DFT results

HfZrCN (R3m), (11$\bar{2}$0) facet, 9.8 Å film | GGA-PBE | workfunction 3.19 eV
3R-NbS$_{2}$ (R3m), nanosheet, 1 layer | rev-vdW-DF2 | cleavage energy 0.45 J m-2
BaNbMnAs$_{2}$ (I$\bar{4}$m2), (100) facet, 8.0 Å film | GGA-PBE (remark: doubtful) | near-Fermi-level density of states (DOS, window half-width ≈ 0.2 eV) 0.410 states/eV per atom | spin polarisation of the electronic states near the Fermi level -58.98 %
Ge3Si2 (R-3m), neutral Si interstitial, 30-atom cell, Ge-rich | LDA (remark: doubtful: it includes the strain energy of another functional's geometry) | defect formation enthalpy ΔH$_{f}$ 2.99 eV
AlInO$_{3}$ (R3c), (11$\bar{2}$0) facet, 7.7 Å film | GGA-PBEsol | calculated bandgap energy 1.77 eV
Li$_{2}$GeO$_{3}$ (Cmc2$_{1}$), (100) facet, 9.6 Å film | GGA-PBEsol | mean NN distance 1.797 Å | slab thickness d between the centres of the outermost atoms 7.929 Å | minimum distance between any two atoms 1.716 Å
GeSi$_{2}$ (Cm), neutral missing Si atom (V$_{Si}$) (site 2 of 8), 36-atom cell | HSE (remark: doubtful) | net μ$_{spin}$ per cell 0.000 μ_B
BiSbSTe$_{2}$ (Cm) | PET-OMAD-S (machine-learned potential) | Voigt–Reuss–Hill shear modulus 17.00 GPa | modulus of elasticity (Hill average) 41.91 GPa | Γ-point frequency of the computational cell's topmost phonon branch 226.7 1/cm | Poisson's ratio (Hill) 0.233 | longitudinal wave velocity of the polycrystalline aggregate 2.675 km/s | isotropic aggregate V$_{S}$ 1.578 km/s
wurtzite CdTe (P6$_{3}$mc), neutral missing Cd atom (V$_{Cd}$), 36-atom cell | GGA-PBEsol | calculated largest spacing between adjacent energy levels near the Fermi level 0.757 eV | calculated energy gap between occupied and unoccupied states 0.000 eV; vs experiment: CdTe (P63mc): band gap 1.47 eV (film, UV-Vis absorption)
PbCdTe$_{2}$ (R$\bar{3}$m), neutral Pb on the Te site (Pb$_{Te}$), 28-atom cell, from the pure elements | GGA-PBE | defect formation enthalpy ΔH$_{f}$ 1.58 eV
Ba$_{2}$SrCo$_{3}$O$_{6}$ (C2) | LDA | crystal density 5.996 g/cm³ | mean NN distance 2.017 Å | a-axis length 9.656 Å | cell length b 5.573 Å | c lattice constant 6.538 Å | cell angle beta (conventional cell) 90.78 deg
Cd$_{3}$HgS$_{2}$Se$_{2}$ (Cm) | PET-OMAD-S+D3(BJ) (machine-learned potential) | formation enthalpy -0.47 eV per atom